Computed values

Task: estimate the HSE06 result for the (101) surface plane of Nb2RuPtSn2 intermetallic (I-42d) (terminated by Pt over NbSn and Ru, from the bulk band edges).
Answer: ionization energy 4.9 eV

Task: estimate the HSE06 result for the C14H18O12S2Zn(010) surface (P-1) (terminated by H (out of H3O) over O, H, H2O (out of H3O) and H, from the bulk band edges).
Answer: ionization energy 5.8 eV

Task: estimate the r2SCAN result for the (001) surface of Sr2Mg(BO3)2 (C2/m) (ending in Sr over 2 O, from the bulk band edges).
Answer: ionization energy 4.3 eV

Task: estimate the r2SCAN result for the (001) surface of alpha-FeP4 (P21/c) (ending in half a plane of P over P, 2 P and Fe, from the bulk band edges).
Answer: ionization energy 5.5 eV

Q: What does HSE06 give for the (0001) surface plane of Rb3Nb2Br9 (rubidium niobium bromide) (P6_3/mmc) (terminated by Rb over 3 Br, from the bulk band edges)?
A: The ionization energy is 4.8 eV.

Q: What does HSE06 give for the gallium orthotantalate(001) surface (C2/m) (terminated by O over O and GaO, from the bulk band edges)?
A: The ionization energy is 8.1 eV.

Q: What does r2SCAN give for the (20-1) surface of Ba3Bi2(PO4)4 (C2/c) (ending in BiO over 3 O, from the bulk band edges)?
A: The ionization energy is 6.8 eV.

Q: What does r2SCAN give for the strontium oxyorthosilicate(112) surface (I4/mcm) (terminated by half a layer of Sr over O, from the bulk band edges)?
A: The ionization energy is 2.6 eV.

Q: What does r2SCAN give for the (100) surface of CaSnO2S (P4mm) (ending in SnOS over CaO, from the bulk band edges)?
A: The ionization energy is 6.9 eV.

Q: What does HSE06 give for the (11-20) surface of Ba3YScS6 (R-3c) (ending in 2 Ba over 2 S, from the bulk band edges)?
A: The ionization energy is 4.6 eV.

Task: estimate the r2SCAN result for the silver fluoborate(100) surface (Pnma) (terminated by F over 2 F (out of 3 F), B, F (out of 3 F), Ag and F, from the bulk band edges).
Answer: ionization energy 9.2 eV

Task: estimate the HSE06 result for the (010) surface plane of MgCd3Te4 (magnesium cadmium telluride) (Amm2) (terminated by half a layer of Cd2Te2 over MgCdTe2, from the bulk band edges).
Answer: ionization energy 6.0 eV

Q: What does HSE06 give for the NaAuS4O14(001) surface (P2_1/c) (terminated by O over O, S, O, O and O, from the bulk band edges)?
A: The ionization energy is 10.2 eV.

Q: What does r2SCAN give for the (311) surface plane of Y2ZnO4 (yttrium zinc oxide) (C2/m) (terminated by 2 Y over ZnO4, from the bulk band edges)?
A: The ionization energy is 5.2 eV.

Q: What does HSE06 give for the rhombohedral K2Sn2O3(0001) surface (R-3m) (terminated by half a layer of K over Sn, from the bulk band edges)?
A: The ionization energy is 2.8 eV.

Task: estimate the HSE06 result for the Ag2HgSnTe2Se2(001) surface (C2) (terminated by half a layer of Hg over Te, from the bulk band edges).
Answer: ionization energy 5.5 eV

Q: What does HSE06 give for the (010) surface of ScAlN2 (Pmc21) (ending in ScN over Al, from the bulk band edges)?
A: The ionization energy is 4.3 eV.

Q: What does HSE06 give for the (001) surface plane of Ba2TbNbO6 (barium terbium niobium oxide) (I4/m) (terminated by TbNbO4 over O, from the bulk band edges) (remark: 4f levels left out)?
A: The ionization energy is 6.2 eV.

Task: estimate the r2SCAN result for the caesium tellurate(010) surface (Pnma) (terminated by O over Cs2TeO2, from the bulk band edges).
Answer: ionization energy 6.7 eV

Task: estimate the r2SCAN result for the AgGaSeS(110) surface (Cc) (terminated by Se over Ga, from the bulk band edges).
Answer: ionization energy 5.8 eV

Q: What does r2SCAN+rVV10 give for the Ba8Sb4H2O(101) surface (I4/mmm) (terminated by Ba over Sb, Ba and H, from the bulk band edges)?
A: The ionization energy is 2.6 eV.

Q: What does r2SCAN+rVV10 give for the (012) surface of Ge2SeS (Pmc21) (ending in S over Se and Ge, from the bulk band edges)?
A: The ionization energy is 5.5 eV.
Experimentally, Ge2SeS (alloy, Pnma) has an ionisation energy of 5.6 eV (XPS).

Task: estimate the HSE06 result for the CuAu-ordered GaAlN2(001) surface (P-4m2) (terminated by half a layer of Ga over N, from the bulk band edges).
Answer: ionization energy 5.1 eV

Task: estimate the HSE06 result for the copper selenophosphate(100) surface (Pmn2_1) (terminated by half a layer of Cu2Se2 over CuPSe2, from the bulk band edges).
Answer: ionization energy 6.0 eV